In experiments on Al2Si4O11 (P-1), a = 5.191 Å (powder X-ray diffraction, on the paper's own axes). Calculations on dehydroxylated pyrophyllite (Al2Si4O11) in P-1, no. 2 (biaxially strained by +1.5% in the (001) plane) with r²SCAN+D3(BJ) yield a lattice parameter a of 5.258 Å, a unit-cell edge length b of 5.264 Å, a lattice parameter c of 9.349 Å, a crystal density of 2.542 g/cm3, a ⟨d_NN⟩ of 1.636 Å and a d_min(O–first shell) of 1.617 Å.
With r²SCAN, we obtain for ZrTi2RuN4 in R3m, no. 160 a ΔH_f of -1.3 eV atom⁻¹.
With SCAN+rVV10, we obtain for molybdenum triboride in R-3m, no. 166 a cell volume per atom of 9 Å³/atom.
Calculations on LaYGaIn in F-43m, no. 216 with GGA-PBEsol (remark: without LO-TO splitting) yield a highest optical phonon frequency at Γ of 137 cm⁻¹.
Experiment gives unstrained GeO2 (P42/mnm) a static permittivity of 14.5 (single crystal, in the basal plane, infrared reflectance). Calculations on α-PbO2-type GeO2 in Pbcn (+0.75% biaxial strain in the (001) plane) with r²SCAN yield a low-frequency dielectric constant of 13.
With HSEsol, we obtain for PdCu2In in P4/mmm, no. 123 an electronic DOS in a window of about ±0.2 eV centered on the Fermi energy of 0.303 states/eV per atom and a Fermi velocity averaged over the Fermi surface of 9.358 10⁵ m/s.
Calculations on Co2Sn2Ge in P-3m1, no. 164 (constrained to the Co2Al2Ge lattice) with rMS-RPBEl yield an electronic DOS in a window of about ±0.2 eV centered on the Fermi energy of 0.333 states/eV per atom.
Calculations on MnFeB2 in Imm2, no. 44 with PBEsol+DMFT yield a theoretical E_gap of 0.0 eV.
With GGA-PBEsol, we obtain for titanium tritelluride in P4/mmm, no. 123 an electronic DOS in a window of about ±0.2 eV centered on the Fermi energy of 0.942 states/eV per atom, a spin polarisation near the Fermi level of 62.03 % and a highest spin magnetic moment among all atomic sites of 1.675 μ_B.
With DD-r²SCANH, we obtain for chalcopyrite GaAlN2 (biaxially strained by -2.25% in the (001) plane) a theoretical direct gap E_g,dir of 5.014 eV.
With mBEEF, we obtain for Mg3HfPd4 in P4/mmm, no. 123 a theoretical E_gap of 0.0 eV.
Measurements on MgSiO3 (enstatite, Pbca) find a static permittivity of 8.23. Calculations on akimotoite (magnesium metasilicate) with r²SCAN yield a low-frequency dielectric constant of 9.